Simulation summary

formula, space group, system, method, remark, result, measured
MgNi2Ga, P4/mmm, -, DFT-PBEsol, -, stiffness matrix element C13 111.1 GPa; stiffness matrix element C33 128.4 GPa; stiffness matrix element C44 92.98 GPa; Poisson's ratio (Voigt–Reuss–Hill average) 0.336, -
Ca2HgI4, R-3m, -, r2SCAN+rVV10, -, atomic volume 40.4 A^3/atom, -
Co2Si, Pnma, -, r2SCAN+rVV10, -, density of electronic states g(E) within roughly 0.4 eV on either side of the Fermi level 0.665 states/eV per atom; spin polarisation of the electronic states near the Fermi level -32.09 %; largest atomic spin magnetic moment 1.076 Bohr magnetons, -
TiIr4Al5, P4/mmm, -, mBEEF, doubtful: it includes the strain energy of another functional's geometry, E_form -0.97 eV/atom, -
LaSF, P63/mmc, -, DD-r2SCANH, -, calculated largest gap near EF 3.318 eV; calculated E_gap (HOMO-LUMO) 3.318 eV, LaSF (P4/nmm): band gap = 2.8 eV (optical absorption edge)
Al6BAs7, R3m, "lead incorporated on the aluminum sublattice (Pb_Al) (site 2 of 6), 1/24 substitution", DFT-PBEsol, "doubtful: the moment doesn't fit the electron count, so bands are partly filled on this k-mesh", cell spin magnetic moment 0.556 Bohr magnetons; largest atomic spin magnetic moment 0.059 Bohr magnetons, -
Sn3Ge4Si5, Cm, -, TASK, -, density of electronic states g(E) within roughly 0.4 eV on either side of the Fermi level 0.036 states/eV per atom, -
Zn2ZrF8 (001) surface, C2/m, thickness t = 8.5 Å, DFT-HSE06, -, calculated minimum direct band gap 7.241 eV, -
Zr5ZnSn3, P63/mcm, "silver incorporated on the zinc sublattice (Ag_Zn), 1/4 substitution", HSE03, -, density of electronic states g(E) within roughly 0.4 eV on either side of the Fermi level 0.630 states/eV per atom, -
YVO3 (100) surface, Pnma, thickness t = 8.4 Å, DFT-HSE06, -, calculated VBM–CBM gap 2.54 eV, "bulk YVO3 (orthorhombic perovskite, G-type spin and C-type orbital order, Pnma): band gap = 1.5 eV (single crystal, 10 K, reflectivity with Kramers-Kronig analysis)"
TiNb (110) surface, Pm-3m, thickness t = 9.1 Å, DFT-r2SCAN, -, density of electronic states g(E) within roughly 0.2 eV on either side of the Fermi level 1.524 states/eV per atom, -
Ca2LaInS4, P2/m, -, MS1, doubtful: the gap is so narrow that the bands may be inverted, effective mass of electrons 0.60 m_e, -
CsCO3, R-3c, "neutral cesium monovacancy (V_Cs), 40 atoms per supercell", WC, "doubtful: the moment doesn't fit the electron count, so bands are partly filled on this k-mesh", calculated largest gap near EF 0.919 eV; calculated E_gap (HOMO-LUMO) 0.000 eV, -
ScCu5, F-43m, -, PET-MAD-S 1.6 (machine-learned potential), -, atomic volume 13.1 A^3/atom, -
In5GaP4As2, P-4m2, "neutral indium monovacancy (V_In) (next to 4 As), 24-atom cell, μi = μi(pure element)", r2SCAN+SOC, doubtful: it includes the strain energy of another functional's geometry, energy of formation 3.93 eV, -
MnFe2PdNi2 (110) surface, P4/mmm, thickness t = 3.7 Å, DFT-HSE06, -, density of electronic states g(E) within roughly 0.2 eV on either side of the Fermi level 0.282 states/eV per atom; largest atomic spin magnetic moment 4.258 Bohr magnetons, -
A15 V3Pd, Pm-3n, "Ru substituting for V, 1 in 24", DFT-r2SCAN, -, density of electronic states g(E) within roughly 0.4 eV on either side of the Fermi level 1.234 states/eV per atom, -
Cu8Ge (100) surface, I4/mmm, thickness t = 15.3 Å, DFT-r2SCAN, -, surface energy per unit area 1.61 J m⁻², -
CuInCr4Se8, I-4m2, "arsenic incorporated on the selenium sublattice (As_Se) (next to 3 Cr and 1 Cu), 1/16 substitution", HSEsol, -, cell spin magnetic moment 22.93 Bohr magnetons; largest atomic spin magnetic moment 3.099 Bohr magnetons, -
Sn2Si5C6Ge, P1, "neutral germanium self-interstitial (Ge_i), 28-atom cell, μi = μi(pure element)", N12, doubtful: it includes the strain energy of another functional's geometry, energy of formation 4.35 eV, -
MoPt3Cu2, P4/mmm, -, DFT-PBEsol, -, stiffness matrix element C33 298.8 GPa; stiffness matrix element C44 131.7 GPa; Poisson's ratio (Voigt–Reuss–Hill average) 0.312; polycrystalline P-wave velocity 4.864 km s⁻¹; aggregate shear-wave velocity VS 2.542 km s⁻¹; Debye temperature ΘD from the average sound velocity 353.1 K, -
ZrPdIn2, P4/mmm, "(110) surface, 9.1 Å film", DFT-r2SCAN, -, density of electronic states g(E) within roughly 0.2 eV on either side of the Fermi level 0.577 states/eV per atom, -
Fe3Ge, Fm-3m, "silicon incorporated on the germanium sublattice (Si_Ge), 1/8 substitution", DFT-r2SCAN, -, density of electronic states g(E) within roughly 0.4 eV on either side of the Fermi level 0.777 states/eV per atom; spin polarisation of the electronic states near the Fermi level -49.57 %; largest atomic spin magnetic moment 2.722 Bohr magnetons, -
SrAg8Ga4, P-1, "Cu substituting for Ag (10-fold site), 1 in 16", r2SCAN+D4, doubtful: it includes the strain energy of another functional's geometry, substitutional energy 0.12 eV, -